Simulation summary

monoclinic Hf₂Zr₃VN₆ in C2, #5 was studied in r²SCAN, where its formation energy equals -1.77 eV/atom. Within MACE-MPA-0 (machine-learned potential), monoclinic MgGeO₃ (magnesium metagermanate) in C2/m, #12 is found to have a formation energy of -2.30 eV/atom. Experimentally, MgGeO3 (phase not stated) has a formation enthalpy of -2.5046 eV/atom (298 K). Within GGA-PBEsol, TaC in P63/mmc is found to have a formation energy of -0.45 eV/atom. Experiment gives TaC (Fm-3m) a formation enthalpy of -35 kcal/mol (298 K). Within GGA-PBEsol, rhombohedral ordered InTe₀.₅S₀.₅ in R3̄m, #166 is found to have a formation energy of -0.34 eV/atom. monoclinic ZnAl₂P₂I₂ in C2, #5 was studied in GGA-PBEsol (remark: doubtful: it includes the strain energy of another functional's geometry), where its formation energy equals -0.35 eV/atom. tetragonal ordered CsCl₀.₅Br₀.₅ in P4/mmm, #123 was studied in MACE-MPA-0 (machine-learned potential), where its formation energy equals -1.95 eV/atom. HfSiO4 in P2 was studied in GGA-PBEsol, where its formation energy equals -3.08 eV/atom. In experiments on HfSiO4 (I41/amd), the formation enthalpy is -2050 kJ/mol (powder, 298 K, drop solution calorimetry). Within optB88-vdW, rhombohedral PbSnSSe in R3m, #160 is found to have a formation energy of -0.61 eV/atom. Au2Ge in Fd-3m was studied in r²SCAN (remark: doubtful: it includes the strain energy of another functional's geometry), where its formation energy equals 0.34 eV/atom. Within PET-OMAD-S (machine-learned potential), orthorhombic MgAl in Imma, #74 is found to have a formation energy of 0.03 eV/atom. trigonal MgZn₂S₂Se in P3m1, #156 was studied in SevenNet-l3i5 (machine-learned potential), where its formation energy equals -0.97 eV/atom. Within PET-OMat-S (machine-learned potential), TaMoCo3Ni3 in Pm is found to have a formation energy of -0.18 eV/atom. rhombohedral BaSnO₃ (barium stannate) in R3̄c, #167 was studied in GGA-PBE (remark: doubtful: it includes the strain energy of another functional's geometry), where its formation energy equals -2.19 eV/atom. orthorhombic AgCo₂Ni in Pmm2, #25 was studied in GGA-PBE, where its formation energy equals 0.31 eV/atom. Within r2SCAN+rVV10, trigonal IrPtO₄ in P3̄m1, #164 is found to have a formation energy of -0.65 eV/atom. Within PET-OMAD-S (machine-learned potential), w-BN in P63mc (remark: doubtful: it includes the strain energy of another functional's geometry) is found to have a formation energy of -1.37 eV/atom. Experimentally, it has a formation enthalpy of -1.36 eV/atom (w-BN (wurtzitic), 298 K, derived from measured w-BN to h-BN transformation enthalpy, differential scanning calorimetry). tetragonal NaBiTi₂O₆ (sodium bismuth titanate) in P4/mmm, #123 was studied in rSCAN (remark: doubtful: it includes the strain energy of another functional's geometry), where its formation energy equals -2.58 eV/atom. Within PET-OMat-S (machine-learned potential), Ge2Au2Te5 in P-3m1 is found to have a formation energy of -0.07 eV/atom. Cs2LiGaCl6 in Fm-3m was studied in SevenNet-0 (machine-learned potential), where its formation energy equals -1.69 eV/atom. Within MACE-MPA-0 (machine-learned potential), rhombohedral PdAuAgSn in R3̄m, #166 is found to have a formation energy of -0.19 eV/atom. rhombohedral ordered In₀.₅Ga₀.₅Sb₀.₅As₀.₅ in R3m, #160 was studied in r²SCAN, where its formation energy equals -0.22 eV/atom. monoclinic ordered LiIn₀.₅Ga₀.₅O₂ in C2/m, #12 was studied in MACE-MPA-0 (machine-learned potential), where its formation energy equals -1.95 eV/atom. Within GGA-PBE, orthorhombic AuSn₈Sb in C222, #21 is found to have a formation energy of 0.02 eV/atom. Within LDA, cubic NaSbP₂ in Fd3̄m, #227 is found to have a formation energy of 0.96 eV/atom. Within SevenNet-l3i5 (machine-learned potential), orthorhombic ordered PbGe₀.₅Si₀.₅O₄ in Pmmm, #47 is found to have a formation energy of -1.31 eV/atom. Within r²SCAN, HfSnTiN3 in P3m1 is found to have a formation energy of -1.21 eV/atom. HfZr2N3 in I4/mmm was studied in SevenNet-0 (machine-learned potential), where its formation energy equals -1.74 eV/atom. tetragonal LaPdSb₂ in P4/nmm, #129 was studied in GGA-PBEsol, where its formation energy equals -0.91 eV/atom. hexagonal SnSeTe in P6₃mc, #186 was studied in TPSS (remark: doubtful: it includes the strain energy of another functional's geometry), where its formation energy equals -0.11 eV/atom. Within PBEsol+D3(BJ)-ATM, Zr4Se3S5 in Cm is found to have a formation energy of -1.55 eV/atom. Within SCAN, In2Al3As3Sb2 in R3m (remark: doubtful: it includes the strain energy of another functional's geometry) is found to have a formation energy of -0.33 eV/atom. Within r²SCAN, orthorhombic Ba₃HfSn₂O₉ in Cmmm, #65 (remark: doubtful: it includes the strain energy of another functional's geometry) is found to have a formation energy of -2.93 eV/atom.